DFT results

Within BLYP, spinel CoCr₂O₄ (Fd3̄m) is found to have a low-frequency dielectric constant of 18.1.
rutile-type MnF₂ was studied in RPBE, where its low-frequency dielectric constant equals 10.0.
cristobalite-type BPO₄ (I4̄) was studied in PBE0, where its low-frequency dielectric constant equals 4.6.
In experiments on CaTa4O11 (P6322), the static permittivity is 30 (in the basal plane, LCR meter). CaTa₄O₁₁ (P6₃22) was studied in RPBE, where its low-frequency dielectric constant equals 57.0.
Measurements on CaMgSi2O6 (C2/c) find a static permittivity of 7.16 (diopside). Within BLYP, diopside (CaMgSi₂O₆) is found to have a low-frequency dielectric constant of 8.9.
Measurements on CdF2 (Fm-3m) find a static permittivity of 8.33 (fluorite, 298 K). Within HSE06+D3, fluorite CdF2 (Fm-3m) is found to have a low-frequency dielectric constant of 8.2.
chalcopyrite CdSiAs₂ was studied in r2SCAN0, where its low-frequency dielectric constant equals 11.9.
In experiments on Sc2O3 (Ia-3), the static permittivity is 14 (bixbyite). Within PBE+D3, bixbyite Sc₂O₃ is found to have a low-frequency dielectric constant of 16.9.